DFT results

Formula	Symmetry	System	Functional	Remark	Result	experiment
MgHfZn	I4mm, No. 107	-	r2SCAN+rVV10	-	atomic volume 19 Å^3/atom	-
Li2TaNbO6	P1	-	DFT (LDA)	doubtful: it includes the strain energy of another functional's geometry	formation energy from the elements -2.9 eV atom⁻¹	-
Ta2Co	I4/mcm	+2% biaxial strain in the (110) plane	DFT-HSE06	-	atomic volume 15 Å^3/atom	unstrained Ta2Co (I4/mcm): volume 15.49 Å³/atom (diffraction)
Hf3N4	R-3m, No. 166	-	vdW-DF-cx	-	atomic volume 12 Å^3/atom	Hf3N4 (I-43d): volume 10.75 Å³/atom (diffraction)
Y4HfZrN6	C2/m	-	DFT-HSE06	-	B0 204 GPa	-
PbSi3CGe3	R3m, No. 160	-	MACE-MPA-0 (machine-learned potential)	-	B0 70 GPa	-
In2Sn2BiSb	P-4m2	-	DFT-HSE06	doubtful: the cells may differ in a second way, such as a distortion that only some of them made, so their differences needn't come from the stated change	max. Γ phonon freq. (computed cell) 107.8 cm-1	-
RbAgAu2Se2	C2/m, No. 12	-	optB88-vdW	-	theoretical VBM–CBM gap 1.3 eV	-
Ta4Nb2C3	P31m	-	DFT-PBEsol	-	bulk resistivity at room temperature 18 uOhm cm	-
Ca2HgNP	P4/mmm, No. 123	-	DFT-HSE06	-	frequency of the lowest Γ-point optical mode (negative values denote imaginary frequencies) -32.80 cm-1	-
In2SMoO8	Cmmm, No. 65	-	DFT-PBEsol	-	electron effective mass m* 1.06 m0	-
Cd5Sn3Se8	R-3m	+3% biaxial strain in the (0001) plane	DFT-r2SCAN	-	frequency of the lowest Γ-point optical mode (negative values denote imaginary frequencies) 23.87 cm-1	-
AgIr7	P4/mmm, No. 123	-1% biaxial strain parallel to (110)	DFT-PBEsol	-	frequency of the lowest Γ-point optical mode (negative values denote imaginary frequencies) 53.24 cm-1	-
HfMo3N4	Pm-3m	-	HISS	-	theoretical VBM–CBM gap 0.0 eV	-
In3P2Sb	Cm, No. 8	-	DFT-PBEsol	-	B0 56 GPa	-
MgAl2B2O7	R32, No. 155	-	PET-MAD-S 1.6 (machine-learned potential)	-	c44 14.84 GPa; isotropic Poisson ratio (VRH) 0.328	-
CdRuPdIn	F-43m, No. 216	at the lattice parameters of MgRuPdIn	DFT-PBEsol	-	electronic density of states near the Fermi level (within about 0.2 eV) 0.421 states/eV per atom; mean Fermi velocity ⟨vF⟩ 5.163 10⁵ m/s	-
Zn2CdHgSe4	I-42m, No. 121	-	DFT-PBEsol	-	hole effective mass (harmonic mean over directions) 0.089 m0; Voigt–Reuss–Hill shear modulus 20.45 GPa; Young's modulus E in the Hill approximation 54.88 GPa; c11 73.11 GPa; c12 48.92 GPa; c13 50.11 GPa	-
Ga4In2PSb5	P3m1, No. 156	+2.4% biaxial strain parallel to (11-20)	DFT-r2SCAN	-	atomic volume 30 Å^3/atom	-
Ga2SbAs	Cm, No. 8	-	DFT (LDA)	-	atomic volume 25 Å^3/atom	-
RaSrSTe	R3m, No. 160	[0001] axis strained uniaxially by +3%	MS-B86bl	-	energy relative to the unstrained structure 4.534 meV/atom; uniaxial stress σ (positive in tension) 1.367 GPa	-
Zn4SSeTe2	P-42m, No. 111	-	DFT (LDA)	-	theoretical smallest direct gap 0.761 eV	-
LaPdZn2Al	Imm2	-	DFT-HSE06	doubtful: it includes the strain energy of another functional's geometry	formation energy from the elements -0.6 eV atom⁻¹	-
PbLa2SnO6	R3, No. 146	-	DFT-PBEsol	-	low-frequency dielectric constant 22	-